DFT results

r2SCAN+rVV10 run on ZrSeS in P3m1 finished: volume = 24.2 Å³ per atom
r²SCAN run on anatase-type zirconia finished: ΔHf = -3.70 eV/atom; vs experimental value: ZrO2 (monoclinic, P21/c): formation enthalpy -1100.6 kJ/mol, or -3.8023 eV/atom (298 K)
rev-vdW-DF2 run on LiTlO in R-3m finished: net spin moment = 0.00 μB/atom
r2SCAN+rVV10 run on CaMgSi in Pnma finished: volume = 22.6 Å³ per atom; vs experimental value: volume 22.93 Å³/atom (296 K, diffraction)
r²SCAN run on LiGdReH6 in R3m (remark: the magnetic order is undecided) finished: maximum atomic magnetic moment μ_max = 6.95 Bohr magnetons, spontaneous magnetization = 1.07 T, energetic preference for ferromagnetism over the lowest-lying alternative ordering = 1 meV per magnetic atom
r²SCAN run on TiPN3 in Pmc2_1, no. 26 finished: ΔHf = -1.00 eV/atom
isotropic Eliashberg theory in r2SCAN run on ScMoB3 in Cmcm finished: Tc (isotropic Migdal–Eliashberg) = 0.0 K
r2SCAN, from the optical spectrum run on YBrF in P4/nmm, no. 129 finished: free-carrier plasma frequency ωp = 3.12 eV